[DFT-r2SCAN] DyIrSi3 (space group I4mm), [100] axis strained uniaxially by -2% (remark: doubtful: the cells may be in different spin or electronic states, so their differences needn't come from the stated change): magnetic moment = 0.93 μB/atom
[DFT-r2SCAN] W3Fe5 (space group P4/mmm), at p = 4.5 GPa: magnetic moment = 1.29 μB/atom
[DFT-PBEsol] ZrVSi2O7 (space group C2): magnetic moment = 0.27 μB/atom
[DFT-HSE06] Co2FeAl (space group Fm-3m), +1.5% uniaxial strain along [111], other dimensions held: magnetic moment = 1.31 μB/atom [lab value: unstrained Co2FeAl (Fm-3m): saturation moment per atom = 1.35 μB (polycrystal, 4.2 K, SQUID magnetometry)]
[HLE17] RuCo8 (space group I4/mmm): magnetic moment = 1.75 μB/atom
[optB86b-vdW] Sc3Co2Ga (space group P4/mmm), -2.4% uniaxial strain along [001]: magnetic moment = 0.13 μB/atom
[DFT-r2SCAN] TaMnPt2 (space group Fmmm): magnetic moment = 0.79 μB/atom
[WC] ZnRh2 (space group Fd-3m), using the MgRh2 cell parameters (remark: doubtful): magnetic moment = 0.00 μB/atom
[TASK] CdMnSn (space group P4/nmm) (remark: not the ground state): magnetic moment = 0.00 μB/atom
[mBEEF] α-Sr2VO4, under biaxial strain of +1.6% in the (100) plane: magnetic moment = 0.14 μB/atom
[DFT-r2SCAN] PtNi5 (space group P-6m2), under biaxial strain of +1.5% in the (0001) plane (remark: doubtful: the cells may be in different spin or electronic states, so their differences needn't come from the stated change): magnetic moment = 0.72 μB/atom
[DFT-PBEsol] cobalt digermanide (space group Pnnm), using the IrGe2 cell parameters: magnetic moment = 0.17 μB/atom
[DFT-HSE06] BaIrSnO6 (space group P312) (remark: not the ground state): magnetic moment = 0.33 μB/atom
[DFT-r2SCAN] D022 VPd3 (space group I4/mmm), applied [100]–[001] shear of +4.5%: magnetic moment = 0.32 μB/atom
[MS-B86bl] CaIr2O6 (space group P-31m): magnetic moment = 0.23 μB/atom
[DFT (LDA)] CrW2Ni9 (space group P-3m1): magnetic moment = 0.40 μB/atom
[DFT-r2SCAN] SrLaFe2O6 (space group Fm-3m): magnetic moment = 0.82 μB/atom
[DFT (LDA)] MnFeAl2 (space group P4/mmm), +2% equibiaxial strain in (100), other strain components zero: magnetic moment = 0.59 μB/atom [lab value: unstrained MnFeAl2 (alloy, Pm-3m): saturation moment per atom = 0.44 μB (2 K, SQUID)]
[DFT-HSE06] BaVNiP2 (space group I-4m2): magnetic moment = 0.20 μB/atom
[DFT-r2SCAN] PbVO2H (space group P4/mmm) (remark: not the ground state): magnetic moment = 0.40 μB/atom
[PBEsol+SOC] Fe2CoIr6 (space group P-31m), under biaxial strain of +1.5% in the (0001) plane: magnetic moment = 0.74 μB/atom
[DFT-r2SCAN] CaRhCoP2 (space group I-4m2), +3% shear strain between [110] and [001]: magnetic moment = 0.24 μB/atom
[AM05] NiAuCu2 (space group R3m): magnetic moment = 0.04 μB/atom
[DFT-HSE06] tetragonal SRO (space group I4/mcm), [001] axis strained uniaxially by +2%: magnetic moment = 0.40 μB/atom [lab value: unstrained SrRuO3 (orthorhombic perovskite, Pnma): saturation moment per atom = 0.32 μB (single crystal, magnetization)]